DFT results

IrSc3O6 (R-3, No. 148)
functional: LAK
remark: doubtful: it includes the strain energy of another functional's geometry
energy of formation: -3.11 eV/atom

Sc4As2PSe (P4/mmm, No. 123)
functional: HSE06
energy of formation: -1.71 eV/atom

Al2CoFe (P4/mmm, No. 123)
functional: r²SCAN-L
energy of formation: -0.47 eV/atom

Cd3Au2Y3 (P-62m, No. 189)
functional: PET-OMat-S (machine-learned potential)
energy of formation: -0.62 eV/atom

RuLiCs2C6N6 (Fm-3m, No. 225)
functional: SevenNet-0 (machine-learned potential)
energy of formation: -0.29 eV/atom

ZnLi2SiSe2Te2 (C2, No. 5)
functional: HSE06
energy of formation: -0.78 eV/atom

marcasite-type iridium pernitride
functional: SCAN+rVV10
remark: doubtful: it includes the strain energy of another functional's geometry
energy of formation: 0.34 eV/atom

AuRb2I3Br2 (P-1, No. 2)
functional: PBEsol
energy of formation: -1.04 eV/atom

Zn4SnSe5 (I-4m2, No. 119)
functional: optB88-vdW
remark: doubtful: it includes the strain energy of another functional's geometry
energy of formation: -0.56 eV/atom

zincblende tungsten carbide
functional: r2SCAN
energy of formation: 0.46 eV/atom
experiment: WC (P-6m2): formation enthalpy = -40.1 kJ/mol (at 298 K, by combustion calorimetry)

MoPd3Si5 (P3m1)
functional: PET-OMat-S (machine-learned potential)
energy of formation: -0.11 eV/atom

ZnCaAsH (R-3m, No. 166)
functional: PBEsol
energy of formation: -0.69 eV/atom